DFT results

- KLaSn2O6 [P4/mmm]: SCAN computed minimum vertical band gap 2.794 eV
- C₂H₂N₆O₄ [P2₁/c, no. 14], P = 4.5 GPa: r²SCAN+D4 mean atomic volume 9.2 Å^3/atom [measured: C2H2N6O4 (P21/c) at ambient pressure: volume 11.47 Å³/atom (293 K, diffraction)]
- AgAlSe2 [Amm2]: DFT (PBEsol) (remark: doubtful: it relaxed to a cell whose proportions differ from the given one's by over 8%) DOS within ~0.4 eV of EF 0.180 states/eV per atom, total-energy difference E − E(ordered I4̄2d) 131.5 meV atom⁻¹
- indium aluminum oxide InAlO₃ [R3c, no. 161], ε_biax = -3% in the (101̄0) plane, all other strains zero: DFT (PBEsol) energy difference ΔE with respect to the unstrained lattice 24.79 meV atom⁻¹, average in-plane stress (tensile positive) -13.80 GPa
- AtIBr₂ [Cmc2₁, no. 36]: HSE06+D3 (remark: doubtful: it relaxed to a cell whose proportions differ from the given one's by over 8%) effective mass of electrons 0.89 m₀
- N (elemental nitrogen) [P6₃/mmc, no. 194]: rev-vdW-DF2 computed minimum vertical band gap 6.984 eV [measured: N2 (Pa-3): optical gap 8.5 eV (film, 6 K, VUV absorption)]
- C₁₀H₁₄O₄Pt [P1̄, no. 2]: r²SCAN+rVV10 unit-cell parameter a 5.702 Å, unit-cell parameter b 6.782 Å, c-axis length 7.895 Å, density ρ 2.503 g/cc, average distance from each atom to its closest neighbor 1.173 Å [measured: a = 5.724, b = 7.075, c = 7.942 Å (single crystal, 200 K, single-crystal X-ray diffraction, on the paper's own axes)]
- LiN₃ (lithium azide) [R3̄m, no. 166], strained +1.12% in shear between [0001] and [11̄00]: HSEsol computed minimum vertical band gap 5.381 eV
- intermetallic V₂Cu₃Pd₃ [Fmmm, no. 69]: optB88-vdW DOS within ~0.2 eV of EF 1.125 states/eV per atom, near-EF spin polarization 90.33 %, maximum site-projected spin moment 2.041 Bohr magnetons
- intermetallic Hf₂OsAl₃ [P6₃/mmc, no. 194]: hybrid DFT (HSE06) (remark: without LO-TO splitting) ω_max(Γ) 510 cm^-1
- barium chromium oxide BaCr₂O₅ [Pmmn, no. 59]: AK13 computed electronic band gap 0.96 eV
- Ta6MoW4Ir [Imm2]: r²SCAN+rVV10 DOS within ~0.4 eV of EF 0.486 states/eV per atom
- MnTiF₆ (manganese fluorotitanate) [P1̄, no. 2], biaxial ε∥ = -2%, (010) plane: BLYP (remark: doubtful) effective mass of electrons 3.16 m₀
- B19 TiPd [Pmma], +0.5% uniaxial strain along [001]: DFT (r2SCAN) unit-cell parameter a 4.550 Å, unit-cell parameter b 2.776 Å, c-axis length 4.899 Å, density ρ 8.281 g/cc, average distance from each atom to its closest neighbor 2.718 Å, shortest Ti–X distance (X in the first shell) 2.718 Å [measured: TiPd (Pmma): a = 4.55 Å (powder, X-ray diffraction, on the paper's own axes)]
- C5H5BrNO4Re [P-1], at 3 GPa: CAM-B3LYP computed electronic band gap 6.94 eV
- Bi₃As₅Te₆ [Pm, no. 6], biaxial ε∥ = +2%, (001) plane: hybrid DFT (HSE06) computed electronic band gap 0.00 eV